First-principles data

1. Al2BP3 (space group P3m1), +2% uniaxial strain along [0001]: DFT (PBEsol) lowest optical phonon at the zone centre (negative if imaginary) 92.17 cm⁻¹, mean lattice thermal conductivity at 300 K 31.53 W/(m K), lattice thermal conductivity across the c axis at 300 K 31.70 W/(m K), lattice thermal conductivity along the c axis at 300 K 31.21 W/(m K), mean lattice thermal conductivity at 300 K with a single isotope of each element 31.67 W/(m K)
2. 4H-Ag (space group P63/mmc), +2.4% uniaxial strain along [11-20], other dimensions held: HISS (remark: without LO-TO splitting) top optical phonon 145 cm⁻¹
3. Pt3Cu (space group P4/mmm): rev-vdW-DF2 volume 14.5 Å³ per atom
4. Pt₂PdGe (space group Fmmm, #69): PET-OMat-S (machine-learned potential) energy of formation -0.37 eV per atom
5. CdAg₂TiS₄ (space group I4̄, #82): WC (remark: doubtful: it includes the strain energy of another functional's geometry) energy of formation -0.67 eV per atom
6. Ti4C2AsSe (space group P-6m2): DFT (r2SCAN) energy of formation -1.15 eV per atom
7. Ba₂SH₂ (space group I4/mmm, #139): DFT (r2SCAN) calculated band gap 2.76 eV
8. HfZrSnC (space group P63mc): DFT (PBEsol) bulk modulus 144 GPa
9. Sc₄Te₅S (space group P1̄, #2): DFT (PBEsol) density of states within about 0.4 eV of the Fermi level 0.186 states/eV per atom, highest zone-centre vibration of the computed cell 269.4 cm⁻¹, energy of mixing from Sc2S3 and Sc2Te3 in the C2/c structure 25.6 meV/atom
10. Pb₃Nb₂O₈ (space group R3̄m, #166): GW (G₀W₀@HSE06) calculated smallest direct gap 4.606 eV
11. K2NaI2Br (space group Immm): vdW-DF shear modulus (Hill average) 8.15 GPa, Young's modulus (Hill average) 20.95 GPa, highest zone-centre vibration of the computed cell 152.1 cm⁻¹, Poisson's ratio (Hill average) 0.285, longitudinal speed of sound in a polycrystal 3.005 km/s, transverse speed of sound in a polycrystal 1.647 km/s
12. yellow mercury(II) iodide (space group Cmc2₁, #36), P = 0.5 GPa: HSE06+D3 lattice constant a 4.654 Å, lattice constant b 7.550 Å, lattice constant c 13.77 Å, density 6.238 g/cm³, mean distance to the nearest neighbour 2.637 Å, shortest distance from I to its first shell of neighbours 2.636 Å [experiment: HgI2 (Cmc21): a = 4.734, b = 7.408, c = 13.943 Å (diffraction, on the paper's own axes); HgI2 (β (yellow, orthorhombic), Cmc21) at ambient pressure: density 6.094 g/cm³]